[hybrid DFT (HSE06)] Ba4Sn3O10 (I4/mmm): calculated band gap = 3.13 eV
[r2SCAN+rVV10] CuScSn2Se5 (#36): calculated band gap = 0.00 eV
[hybrid DFT (HSE06)] dicalcium manganate (Ca2MnO4) (#142): calculated band gap = 2.72 eV
[hybrid DFT (HSE06)] Rb2LiVCl6 (#12): calculated band gap = 3.10 eV
[DFT (r2SCAN)] La4CS3 (#13): calculated band gap = 0.00 eV
[hybrid DFT (HSE06)] C13H8Br2O (#37): calculated band gap = 3.79 eV
[hybrid DFT (HSE06)] C13H15FO2 (P-1): calculated band gap = 5.53 eV
[hybrid DFT (HSE06)] Pb3MnCl8 (#21): calculated band gap = 3.56 eV
[hybrid DFT (HSE06)] CrAm2TaO6 (#12): calculated band gap = 0.51 eV
[DFT (r2SCAN)] KHg (#2): calculated band gap = 0.00 eV [expt.: band gap 0 eV (a metal, no gap)]
[hybrid DFT (HSE06)] NaInCl2F2 (#13): calculated band gap = 4.97 eV
[hybrid DFT (HSE06)] thorium oxytelluride (ThOTe) (#129): calculated band gap = 1.42 eV [expt.: optical gap 1.45 eV (at an unstated temperature, by optical absorption, on a single crystal)]
[GW (G0W0@r2SCAN)] strontium hexafluorogermanate (SrGeF6) (#148): calculated band gap = 11.55 eV
[hybrid DFT (HSE06)] SrSbAs (Cmm2): calculated band gap = 0.00 eV
[hybrid DFT (HSE06)] Ba2FeIr3O12 (R-3m): calculated band gap = 0.41 eV
[hybrid DFT (HSE06)] lanthanum hafnate pyrochlore: calculated band gap = 5.99 eV [expt.: La2Hf2O7 (pyrochlore, Fd-3m): optical gap 5.55 eV (film, indirect, annealed at 950 C, transmittance Tauc plot)]
[DFT (r2SCAN)] Cs2Tl2PtO6 (#12): calculated band gap = 1.56 eV
[DFT (r2SCAN)] Mn2CrSe3S (#8): calculated band gap = 0.00 eV
[hybrid DFT (HSE06)] NiSnGe (#62): calculated band gap = 0.00 eV
[hybrid DFT (HSE06)] Fr6NiSi2O8 (P-1): calculated band gap = 3.54 eV
[DFT (r2SCAN)] Y2Ru2Zn (#15): calculated band gap = 0.00 eV
[DFT (r2SCAN)] Be2GeCl6 (#15): calculated band gap = 3.66 eV
[hybrid DFT (HSE06)] Cu2MnSe4 (#74): calculated band gap = 0.00 eV
[hybrid DFT (HSE06)] RaNH (#107): calculated band gap = 1.86 eV
[hybrid DFT (HSE06)] Na2Ce2NpS6 (C2/m): calculated band gap = 2.26 eV
[hybrid DFT (HSE06)] Zr2Rh2BiSb (#6): calculated band gap = 1.42 eV
[hybrid DFT (HSE06)] TaAu5 (P4/mmm): calculated band gap = 0.00 eV
[DFT (r2SCAN)] Sr4LaMg5 (P4/mmm): calculated band gap = 0.00 eV
[hybrid DFT (HSE06)] CrSn(BO3)2 (P-1): calculated band gap = 2.83 eV
[hybrid DFT (HSE06)] NiSi3P3 (#4): calculated band gap = 0.00 eV
[hybrid DFT (HSE06)] ScCoRh2C (#123): calculated band gap = 0.00 eV
[hybrid DFT (HSE06)] Pb3Bi2Te6 (#166): calculated band gap = 1.00 eV